DFT results

- Bi₃Se₄ (No. 166): rev-vdW-DF2 volume 29 Å³ per atom [observed: volume = 29.67 Å³/atom (diffraction)]
- CsLaCdS3 (Cmcm): r2SCAN+rVV10 hole mass in the lightest direction 1.77 mₑ, hole mass in the heaviest direction 8.47 mₑ, distance from the holes' edge to the other spin's 0.00 eV, holes' distance to the next band at their edge 0.07 eV
- Bi₈CuGa₁₆S₃₁ (No. 1): r2SCAN (remark: the magnetic order is undecided) largest atomic moment 0.15 μB, magnetisation 0.01 T
- Sb8S3 (R-3m), (01-15) surface: r2SCAN+rVV10 surface energy 0.5 J/m²
- Mn5Si3-type Zr5Si3 (P63/mcm): r2SCAN volume 19 Å³ per atom [observed: volume = 18.71 Å³/atom (diffraction)]
- Bi₄P₃Te (No. 6), (101̄) surface plane: r2SCAN+rVV10 surface energy 0.4 J/m²
- Ca2PdGe3 (P6/mmm), (10-11) surface: r2SCAN surface energy 1.0 J/m²
- K₄CdV₅O₁₅Cl (No. 75): r2SCAN volume 17 Å³ per atom [observed: volume = 16.97 Å³/atom (diffraction)]